DFT results

| crystal | space group | method | atomic volume [A^3/atom] | lab value |
|---|---|---|---|---|
| InCl | Cmcm | DFT (PBE) | 31.3 | InCl (P213): volume 29.56 Å³/atom (diffraction) |
| Na2AgCuI4 | P-42m | DFT (PBE) | 38.2 | - |
| HfWO5 | Pm | DFT (PBE) | 14.0 | - |
| ordered In0.5Ga0.5AlSe3 | P1 | DFT (PBEsol) | 25.6 | - |
| ordered Mg0.5Cd0.5 | Pmma | PET-OMat-S (machine-learned potential) | 21.6 | volume 21.31 Å³/atom (diffraction) |
| Ga2Al3As5 | I-4m2 | DFT (PBE) | 23.6 | - |
| NaYS2 | R-3m | DFT (PBE) | 22.9 | volume 22.49 Å³/atom (302 K, diffraction) |
| PtNiGeSi | P21 | DFT (PBE) | 14.4 | - |
| ordered LuSe0.75S0.25 | Pm-3m | PET-OMAD-S (machine-learned potential) | 21.0 | - |
| grossite CaAl4O7 | - | r²SCAN+D4 | 12.3 | volume 12.32 Å³/atom (diffraction) |
| ScNbO4 | I41/a | MACE-MPA-0 (machine-learned potential) | 11.4 | - |
| GaYO3 | R-3c | r2SCAN meta-GGA | 11.0 | - |